{"compound": "Mn-Co-Al compound Mn2CoAl", "space_group": "F-43m, #216", "system": "uniaxial strain ε = -1% along [001]", "method": "HSE06", "theoretical band gap [eV]": 0.00}
{"compound": "titanium arsenide (Ti4As5)", "space_group": "I4/m, #87", "method": "r2SCAN", "density [g/cc]": 5.612, "avg. NN distance rNN [angstrom]": 2.549, "lattice constant a [angstrom]": 8.072, "length of lattice vector c [angstrom]": 5.142, "average first-shell bond length around the As site [angstrom]": 2.573}
{"compound": "Al3GaS4Se2", "space_group": "Cm, #8", "method": "LAK", "harmonic mean of the directional hole effective masses [m0]": 1.977}
{"compound": "Y-Sc-Rh-Ni compound YScRhNi", "space_group": "F-43m, #216", "method": "r2SCAN", "density [g/cc]": 6.849, "avg. NN distance rNN [angstrom]": 2.855, "lattice constant a [angstrom]": 6.593, "mean Rh-site bond distance (CN = 8) [angstrom]": 2.855}
{"compound": "InNbO4", "space_group": "C2/m", "experiment": "InNbO4 (P2/c): volume = 11.96 Å³/atom (diffraction)", "method": "PBEsol", "average volume per atom [A^3/atom]": 14.2}
{"compound": "Ti3WCN", "space_group": "Imm2", "method": "rev-vdW-DF2", "remark": "doubtful: it includes the strain energy of another functional's geometry", "ΔEf [eV per atom]": -0.88}
{"compound": "indium aluminum nitride (InAl3N4)", "space_group": "P3m1, #156", "system": "+1.6% isotropic strain within the (0001) plane", "method": "WC", "strain-induced change in total energy [meV per atom]": 6.728, "mean in-plane normal stress in the tension-positive convention [GPa]": 5.542}
{"compound": "anatase TiO2", "space_group": "I41/amd", "system": "+1.6% uniaxial strain along [001], other dimensions held", "experiment": "unstrained TiO2 (anatase, I41/amd): highest zone-centre phonon = 639 cm⁻¹ (powder, Raman)", "method": "PBEsol", "remark": "without LO-TO splitting", "highest phonon wavenumber at q = 0 (without LO–TO splitting) [cm^-1]": 612}